Computed values

HSE06 run on CdZn3Se4 [P-43m] finished: theoretical smallest direct gap = 2.04 eV, theoretical SOC-corrected band gap = 1.90 eV, ρ = 5.28 g cm⁻³, E_compound − E_competing phases = 13 meV per atom [lab value: CdZn3Se4 (alloy, F-43m): band gap = 2.46 eV (film, 15 K, photoluminescence)]
HSE06 run on Mg2HgS3 [Cmc21] finished: theoretical smallest direct gap = 2.98 eV, theoretical SOC-corrected band gap = 2.97 eV, ρ = 4.03 g cm⁻³, E_compound − E_competing phases = 12 meV per atom
HSE06 run on CaSn4Te5 [R-3m] finished: theoretical smallest direct gap = 0.62 eV, theoretical SOC-corrected band gap = 0.40 eV
HSE06 run on inverse spinel dizinc stannate [Imma] finished: theoretical smallest direct gap = 2.86 eV, ρ = 6.39 g cm⁻³, E_compound − E_competing phases = 19 meV per atom [lab value: Zn2SnO4 (spinel, Fd-3m): density = 6.393 g/cm³ (X-ray density)]
HSE06 run on CdBe4Te5 [I-4m2] finished: theoretical smallest direct gap = 2.50 eV
HSE06 run on LaNb7O12 [P21/c] finished: theoretical smallest direct gap = 1.21 eV
HSE06 run on Ca3MgTe4 [Cmmm] finished: theoretical smallest direct gap = 2.43 eV, theoretical SOC-corrected band gap = 1.92 eV, ρ = 4.40 g cm⁻³, E_compound − E_competing phases = 39 meV per atom
HSE06 run on Ag3BiSe2S2 [C2] finished: theoretical smallest direct gap = 0.17 eV, theoretical SOC-corrected band gap = 0.17 eV
HSE06+D3 run on MnVOF5·4H2O [P1] finished: theoretical smallest direct gap = 2.73 eV, ρ = 2.66 g cm⁻³, E_compound − E_competing phases = -2 meV per atom
HSE06 run on Magnéli phase V5O9 finished: theoretical smallest direct gap = 1.58 eV, ρ = 4.67 g cm⁻³, E_compound − E_competing phases = 15 meV per atom [lab value: band gap = 0.2 eV]
HSE06 run on Nd3BiO6 [R-3] (remark: 4f levels left out) finished: theoretical smallest direct gap = 3.86 eV, theoretical SOC-corrected band gap = 3.50 eV
HSE06 run on La4Ti3O12 [R-3] finished: theoretical smallest direct gap = 4.56 eV, theoretical SOC-corrected band gap = 4.54 eV [lab value: band gap = 3.9 eV (powder, diffuse reflectance), band gap = 3.95 eV (powder, diffuse reflectance onset)]